First-principles data

Formula; Symmetry; Case; Method; Remark; Result; expt.
KYZr2O6; Amm2; -; DFT (PBEsol); -; volume 14.0 Å³/atom; -
α-MoGe2; -; uniaxial strain ε = +2% along [001]; r2SCAN+rVV10; -; density of states within about 0.4 eV of the Fermi level 0.132 states/eV per atom; -
Pb2NiMoO6; I4/m; -; r2SCAN meta-GGA; -; largest spin moment on one atom 1.680 μB; -
1T-SnS2; -; -; PET-MAD-S 1.6+D3(BJ) (machine-learned potential); -; volume 22.9 Å³/atom; -
CoZrN2Cl; F222; -; SevenNet-l3i5 (machine-learned potential); doubtful; formation energy -0.46 eV/atom; -
VZrTi2N4; C2/m; -; SevenNet-l3i5 (machine-learned potential); -; lowest optical phonon at the zone centre (negative if imaginary) 148.3 cm⁻¹; -
BiCu3S3; R-3; under biaxial strain of -0.8% in the (0001) plane; DFT (PBEsol); -; "lattice constant a 6.617 Å; lattice constant c 19.82 Å; density 6.574 g/cm³; mean distance to the nearest neighbour 2.387 Å; shortest distance from Bi to its first shell of neighbours 2.824 Å; longest distance from Bi to its first shell of neighbours 2.828 Å"; unstrained BiCu3S3 (wittichenite, P212121): density 6.19 g/cm³
B2 ScMg; Pm-3m; -; DFT-LDA; -; "density of states within about 0.2 eV of the Fermi level 1.252 states/eV per atom; mean Fermi velocity 3.070 10⁵ m/s"; -
LuAuGe; P63mc; uniaxial strain ε = +0.5% along [0001]; MACE-MPA-0 (machine-learned potential); -; volume 20.3 Å³/atom; unstrained LuAuGe (P63mc): volume 19.68 Å³/atom (diffraction)
Bi2FeAlO6; C2/m; pressure: 2 GPa; PBE+U; doubtful: the result may owe much to the strain of another method's geometry; net magnetic moment 0.50 μB/atom; -
Nb2NiCo3; P63/mmc; -; PET-OMat-S (machine-learned potential); -; "shear modulus (Hill average) 76.55 GPa; Young's modulus (Hill average) 203.1 GPa; elastic constant C11 336.5 GPa; elastic constant C12 137.3 GPa; elastic constant C13 125.2 GPa; elastic constant C33 309.7 GPa"; -
h-BN; -; under biaxial strain of -4.5% in the (0001) plane; rev-vdW-DF2; -; "energy relative to the unstrained cell 137.8 meV/atom; mean in-plane stress, positive in tension -60.80 GPa"; -
Ir3PdGeSi3; Pm; -; PET-OMat-S (machine-learned potential); -; formation energy -0.59 eV/atom; -
Pb2SSe; P4/mmm; -; PBE+SOC; doubtful: the gap is so narrow that the bands may be crossed or inverted; computed smallest direct gap 0.034 eV; PbS0.5Se0.5 (alloy, Fm-3m): band gap 0.33 eV (300 K)
L12 Pt3Fe; -; -; MACE-MPA-0 (machine-learned potential); not the ground state; "longitudinal speed of sound in a polycrystal 4.623 km/s; transverse speed of sound in a polycrystal 2.365 km/s; elastic Debye temperature 320.2 K"; -
HfTiN2; P-6m2; -1% uniaxial strain along [1-100]; DFT (PBEsol); -; "density of states within about 0.2 eV of the Fermi level 0.272 states/eV per atom; energy relative to the unstrained cell 1.701 meV/atom; uniaxial stress, positive in tension -4.917 GPa"; -
RbPbBr2I; P4/mmm; -; PBE+D3(BJ); without LO-TO splitting; highest zone-center phonon frequency 106 cm-1; -
OsIrTe4; P2/m; -; PET-OMat-S (machine-learned potential); doubtful: it includes the strain energy of another functional's geometry; formation energy -0.05 eV/atom; -
NiCu4; C2/m; +1% equibiaxial strain in (100), other strain components zero; PET-MAD-S 1.6 (machine-learned potential); -; "energy relative to the unstrained cell 2.298 meV/atom; mean in-plane stress, positive in tension 3.217 GPa"; -
B2 PtAl; -; -; r2SCAN meta-GGA; -; density of states within about 0.2 eV of the Fermi level 0.315 states/eV per atom; -
BaSrZnO3; Imm2; -; CHGNet 0.3.0 (machine-learned potential); -; volume 16.8 Å³/atom; -
Ga2B2PSb3; R3m; -; MACE-MPA-0 (machine-learned potential); -; formation energy 0.13 eV/atom; -
Ga2SeS; -; sheet; HSE06 hybrid DFT; -; computed band gap 2.71 eV; -
Ca2MnMoO6; R-3m; -; r2SCAN meta-GGA; -; largest spin moment on one atom 4.390 μB; -
Sn2GeSiTe8; P-42m; -; DFT-LDA; -; volume 30.7 Å³/atom; -
SnSi7; Cm; uniaxial strain ε = +1.5% along [100]; PET-OMAD-S (machine-learned potential); -; "energy relative to the unstrained cell 1.772 meV/atom; uniaxial stress, positive in tension 1.765 GPa"; -
CdZn3S2Te2; Cmm2; under biaxial strain of -1% in the (010) plane; Stillinger-Weber (force field); -; volume 25.0 Å³/atom; -
zinc-blende InSb; F-43m; -; DFT (PBE); -; volume 36.5 Å³/atom; volume 33.85 Å³/atom (diffraction)
Ta2MoRu3Si3; Amm2; on the lattice of Zr2MoRu3Si3; r2SCAN meta-GGA; -; "mean distance to the nearest neighbour 2.541 Å; mean distance from the Ta site to its 11 nearest neighbours 2.849 Å"; -
W3MoO12; Cmmm; -; PET-OMat-S (machine-learned potential); -; "shear modulus (Hill average) 125.7 GPa; Young's modulus (Hill average) 315.1 GPa"; -
Fe7Co; P-6m2; pressure: 4 GPa; r2SCAN+rVV10; -; computed band gap 0.00 eV; -
Ti2TaNbAl12; Pmmm; uniaxial strain ε = -2% along [100]; DFT (PBEsol); -; "density of states within about 0.4 eV of the Fermi level 0.298 states/eV per atom; energy relative to the unstrained cell 3.724 meV/atom; uniaxial stress, positive in tension -3.634 GPa"; -